First-principles data

With r2SCAN+D3(BJ), we obtain for C10H6O6 (C2/c) (at 0.5 GPa) an average volume per atom of 9.5 Å3/atom. In the lab, C10H6O6 (C2/c) at ambient pressure shows a volume of 10.47 Å³/atom (296 K, diffraction).

With PET-OMAD-S (machine-learned potential), we obtain for rubidium silver gold bromide (Rb8AgAuBr6) (Immm, no. 71) a minimum optical phonon frequency ω_min at the Γ point (imaginary modes negative) of 26.52 cm^-1.

Calculations on Mg2InVO6 (R3) with TM yield an average volume per atom of 10.7 Å3/atom.

Calculations on MnPt (Amm2) with PET-OMat-S (machine-learned potential) (remark: not the ground state) yield a heat of formation of -0.24 eV per atom.

With r2SCAN+D3(BJ), we obtain for Ni2Se3S (C2/m) (+1.5% biaxial strain in the (010) plane) a longest Ni–neighbour distance in the first coordination sphere of 2.410 Å and an out-of-plane strain normal to (010) of -0.746 %.

With r2SCAN, we obtain for strontium palladium silicide (SrPdSi2) (Cmcm, no. 63) a heat of formation of -0.63 eV per atom.

Calculations on ZnSnGePAs (P1) (+2% biaxial strain in the (001) plane) with LDA yield a strain energy per atom of 6.987 meV/atom and an average in-plane normal stress (+ tensile, − compressive) of 2.577 GPa.

Calculations on ordered BaZnGe0.5Sn0.5 (P-6m2, no. 187) with r2SCAN yield an average volume per atom of 29.7 Å3/atom.